With HSE06@PBE, we obtain for a (11-20) slab of germanium(II) sulfide in R3m (film thickness 9.4 Å) an ionization energy of 4.9 eV. When GeS (orthorhombic layered, Pnma) is measured, the ionisation energy is 5.74 eV (XPS).
Calculations on an atomically thin sheet of ordered In0.25Ga0.75Se0.75S0.25 in Pm (1-layer) with TASK (remark: doubtful) yield an ionization energy of 6.3 eV.
With vdW-DF3-opt1, we obtain for a (11-20) slab of cesium dibromoiodate(I) in R-3m (film thickness 6.4 Å) an ionization energy of 6.2 eV.
With HSE06, we obtain for the (100) surface of KNa2VO4 in I-42m (8.6 Å film) an ionization energy of 7.1 eV.